Calculated properties

We ran MACE-MPA-0 (machine-learned potential) on HfVMo$_{2}$N$_{2}$ in Amm2 and found that its heat of formation is -0.69 eV atom⁻¹.
We ran SevenNet-0 (machine-learned potential) on C$_{8}$H$_{9}$NTe in P$\bar{1}$ (remark: doubtful: it includes the strain energy of another functional's geometry) and found that its heat of formation is -0.08 eV atom⁻¹.
We ran DFT (r2SCAN) on Ag2Ga2STe3 in Pm (P1 order with 50% unlike pairs) and found that its heat of formation is -0.28 eV atom⁻¹.
We ran PET-OMat-S (machine-learned potential) on NbWPtCu in Pmm2 and found that its heat of formation is -0.10 eV atom⁻¹.
We ran mBEEF on LuCoC$_{2}$ in P4/nmm (remark: doubtful: it includes the strain energy of another functional's geometry) and found that its heat of formation is -0.30 eV atom⁻¹.
When CoCu6 in C2/m is calculated with DFT-PBEsol, the heat of formation is 0.07 eV atom⁻¹.
We ran r²SCAN+rVV10 on Mg$_{5}$CoNi$_{2}$O$_{8}$ in P4/mmm (remark: not the ground state) and found that its heat of formation is -2.32 eV atom⁻¹.
When Nb6GaPb in Pm-3 is calculated with DFT-PBEsol, the heat of formation is -0.06 eV atom⁻¹.
When Co$_{8}$RhIr in P3m1 is calculated with SevenNet-0 (machine-learned potential), the heat of formation is 0.05 eV atom⁻¹.
We ran MACE-MPA-0 (machine-learned potential) on AgTi$_{7}$ in Fm$\bar{3}$m and found that its heat of formation is 0.07 eV atom⁻¹.
When MgZnC in P-43m is calculated with DFT (r2SCAN), the heat of formation is 0.32 eV atom⁻¹.
We ran DFT-PBEsol on RbUO3 in Pm-3m and found that its heat of formation is -2.86 eV atom⁻¹. In experiments on RbUO3 (Pm-3m), the formation enthalpy is -1521 kJ/mol (298.15 K, solution calorimetry).
We ran DFT-PBEsol on HfPd$_{9}$Si$_{2}$ in P4/mmm and found that its heat of formation is -0.61 eV atom⁻¹.
When HfSe in Cmcm is calculated with vdW-DF3-opt2 (remark: doubtful: it includes the strain energy of another functional's geometry), the heat of formation is -1.14 eV atom⁻¹.
We ran PET-OMat-S (machine-learned potential) on Zr2Co2Li in Immm and found that its heat of formation is -0.17 eV atom⁻¹.
When Ti$_{2}$BiAs in R$\bar{3}$m is calculated with hybrid DFT (HSE06), the heat of formation is -0.56 eV atom⁻¹.